{"compound": "tetragonal Te₈TiW", "space_group": "P422, No. 89", "method": "PET-MAD-S 1.6 (machine-learned potential)", "incompressibility [GPa]": 28}
{"compound": "Hf3Zr2C5", "space_group": "R-3m", "method": "PET-OMAD-S (machine-learned potential)", "incompressibility [GPa]": 225}
{"compound": "cubic LaSe₄Y₃", "space_group": "Pm3̄m, No. 221", "method": "r2SCAN", "incompressibility [GPa]": 82}
{"compound": "rhombohedral Fe₃Ni₂", "space_group": "R3̄m, No. 166", "method": "MACE-MPA-0 (machine-learned potential)", "incompressibility [GPa]": 175, "expt.": "Fe0.60Ni0.40 (alloy, Fm-3m): bulk modulus 129 GPa (paramagnetic-state modulus)"}
{"compound": "AgGaTe2", "space_group": "I-42d", "method": "SevenNet-l3i5+D3(BJ) (machine-learned potential)", "incompressibility [GPa]": 44, "expt.": "bulk modulus 41.21 GPa (powder)"}
{"compound": "monoclinic CaHfO₆PbTi", "space_group": "Pm, No. 6", "method": "SevenNet-0+D3(BJ) (machine-learned potential)", "incompressibility [GPa]": 113}
{"compound": "rhombohedral ordered InP₀.₈As₀.₂", "space_group": "R3m, No. 160", "method": "PET-OMat-S (machine-learned potential)", "incompressibility [GPa]": 56}
{"compound": "TiTaGe2Si2", "space_group": "C2", "method": "PET-OMAD-S (machine-learned potential)", "incompressibility [GPa]": 149}
{"compound": "diamond cubic silicon", "method": "r2SCAN", "incompressibility [GPa]": 97, "expt.": "bulk modulus 98 GPa (isothermal)"}
{"compound": "tetragonal ordered AlSb₀.₅As₀.₅", "space_group": "P4̄m2, No. 115", "method": "PBE+D3(BJ)", "incompressibility [GPa]": 60}
{"compound": "BeFeNiSi", "space_group": "F-43m", "method": "PBEsol", "incompressibility [GPa]": 233}
{"compound": "rhombohedral HfN₃Ti₂", "space_group": "R32, No. 155", "method": "SevenNet-0 (machine-learned potential)", "incompressibility [GPa]": 278}
{"compound": "orthorhombic NiRuSi₂", "space_group": "Pmn2₁, No. 31", "method": "SevenNet-0 (machine-learned potential)", "incompressibility [GPa]": 165}
{"compound": "monoclinic ordered MgSn₀.₅Si₀.₅N₂", "space_group": "Pc, No. 7", "method": "PET-OMat-S+D3(BJ) (machine-learned potential)", "incompressibility [GPa]": 142}
{"compound": "rhombohedral C₂Hf₂N₃Ti₃", "space_group": "R3m, No. 160", "method": "PET-MAD-S 1.6 (machine-learned potential)", "incompressibility [GPa]": 243}
{"compound": "orthorhombic C₃NTi₈", "space_group": "C222, No. 21", "method": "GFN1-xTB (tight binding)", "incompressibility [GPa]": 207}
{"compound": "TlInP2", "space_group": "R3m", "method": "PBE", "incompressibility [GPa]": 52}
{"compound": "monoclinic GeN₆Si₂Zn₃", "space_group": "C2/m, No. 12", "method": "PBEsol", "incompressibility [GPa]": 237}
{"compound": "monoclinic cesium tetrachlorozincate", "space_group": "P2₁/m, No. 11", "method": "PET-OMat-S (machine-learned potential)", "incompressibility [GPa]": 6}
{"compound": "orthorhombic BCoFe", "space_group": "Pbcm, No. 57", "method": "MACE-MPA-0 (machine-learned potential)", "incompressibility [GPa]": 234}
{"compound": "orthorhombic Co₃Pd", "space_group": "Pmmm, No. 47", "method": "MACE-MPA-0 (machine-learned potential)", "incompressibility [GPa]": 179}
{"compound": "cubic barium zirconate", "method": "PBEsol", "incompressibility [GPa]": 161}
{"compound": "trigonal ordered In₀.₅Ga₀.₅S", "space_group": "P3m1, No. 156", "method": "PBE+D3(BJ)", "incompressibility [GPa]": 32}
{"compound": "monoclinic AgBi₂BrS₃", "space_group": "P2₁/m, No. 11", "method": "SevenNet-l3i5 (machine-learned potential)", "incompressibility [GPa]": 42}
{"compound": "Pd2GeSi", "space_group": "P21", "method": "PET-MAD-S 1.6 (machine-learned potential)", "incompressibility [GPa]": 73}
{"compound": "monoclinic ordered Sn₀.₂₅Si₀.₇₅O₂", "space_group": "P2, No. 3", "method": "SevenNet-0+D3(BJ) (machine-learned potential)", "incompressibility [GPa]": 233}
{"compound": "orthorhombic Al₂Ga₄N₃P₃", "space_group": "C222, No. 21", "method": "PET-OMAD-S+D3(BJ) (machine-learned potential)", "incompressibility [GPa]": 126}
{"compound": "triclinic Al₂As₃In₄P₂Sb", "space_group": "P1, No. 1", "method": "PBE", "incompressibility [GPa]": 55}
{"compound": "SiGeO4", "space_group": "Cmmm", "method": "SevenNet-l3i5+D3(BJ) (machine-learned potential)", "incompressibility [GPa]": 258}
{"compound": "tetragonal Al₂CoNi", "space_group": "I4/mmm, No. 139", "method": "EAM (force field)", "incompressibility [GPa]": 157}
{"compound": "hexagonal tungsten diphosphide", "space_group": "P6̄m2, No. 187", "method": "PBEsol", "incompressibility [GPa]": 161, "expt.": "WP2 (Cmc21): bulk modulus 234 GPa (equation-of-state fit to compression data)"}
{"compound": "rhombohedral TaW₃", "space_group": "R3̄m, No. 166", "method": "PBE", "incompressibility [GPa]": 276}